{"formula": "orthorhombic germanium monosulfide", "case": "(100) facet", "xc": "r²SCAN+D4", "ionization potential [eV]": 5.0, "lab value": "GeS (orthorhombic (GeS-type, Pnma)): ionisation energy = 5.7 eV (photoemission)"}
{"formula": "ZnIn2SnN4", "sg": "Pmn21", "case": "(110) surface", "xc": "r²SCAN", "ionization potential [eV]": 5.5}
{"formula": "potassium neodymium copper sulfide KNd2CuS4", "sg": "Cmcm, orthorhombic", "case": "(130) facet", "xc": "r²SCAN+rVV10", "remark": "4f levels left out", "ionization potential [eV]": 4.4}
{"formula": "GaNb3O9", "sg": "Pmc21", "case": "(210) surface", "xc": "r²SCAN", "ionization potential [eV]": 7.4}
{"formula": "yttrium scandium nitride Y2ScN3", "sg": "P-3m1, trigonal", "case": "(10-12) facet", "xc": "r²SCAN", "ionization potential [eV]": 3.4}
{"formula": "chalcopyrite copper indium sulfide", "sg": "I-42d, tetragonal", "case": "(110) facet", "xc": "r²SCAN+rVV10", "ionization potential [eV]": 5.2, "lab value": "CuInS2 (I-42d): ionisation energy = 5.05 eV"}
{"formula": "Sr2Mg(BO3)2", "sg": "C2/m, monoclinic", "case": "(001) facet", "xc": "r²SCAN", "ionization potential [eV]": 4.1}
{"formula": "Ga2SnTe", "sg": "I-42d", "case": "(110) surface", "xc": "r²SCAN+rVV10", "ionization potential [eV]": 4.6}
{"formula": "AlB15As8P8", "sg": "C2, monoclinic", "case": "(001) facet", "xc": "r²SCAN", "ionization potential [eV]": 4.7}
{"formula": "calcium zinc arsenide Ca2ZnAs2", "sg": "Ibam, orthorhombic", "case": "(010) facet", "xc": "r²SCAN", "ionization potential [eV]": 3.6}
{"formula": "BaSnCl2F2", "sg": "P4mm, tetragonal", "case": "(110) facet", "xc": "r²SCAN", "ionization potential [eV]": 5.9}
{"formula": "rubidium copper oxide RbCuO", "sg": "I4/mmm, tetragonal", "case": "(110) facet", "xc": "r²SCAN+rVV10", "ionization potential [eV]": 2.5}
{"formula": "P4O9", "sg": "R-3c", "case": "(01-12) surface", "xc": "r²SCAN+rVV10", "ionization potential [eV]": 7.9}
{"formula": "sodium lead sulfide Na2Pb3S4", "sg": "R-3m, rhombohedral", "case": "(0001) facet", "xc": "r²SCAN+rVV10", "ionization potential [eV]": 2.8}
{"formula": "indium molybdenum rhenium oxide In18Mo2ReO36", "sg": "P-3, trigonal", "case": "(0001) facet", "xc": "r²SCAN", "ionization potential [eV]": 5.2}
{"formula": "indium bismuth antimonide In2BiSb", "sg": "I-42d, tetragonal", "case": "(110) facet", "xc": "r²SCAN+rVV10", "ionization potential [eV]": 4.5}